Formula; Symmetry; Case; Theory; Result; measured
B2AlAs3; I-4m2, #119; -; LDA; average electron effective mass 0.33 mₑ; -
CuCl; F-43m, #216; keeping the CuBr lattice; PBEsol; computed smallest direct gap 0.274 eV; unstrained CuCl (F-43m): band gap = 3.4 eV (4 K)
LiYSe2; R-3m, #166; -; LDA; hole effective mass (harmonic mean over directions) 0.582 mₑ; -
AlBN2; R3m; -; PET-OMat-S (machine-learned potential); V/N 8.3 A^3/atom; -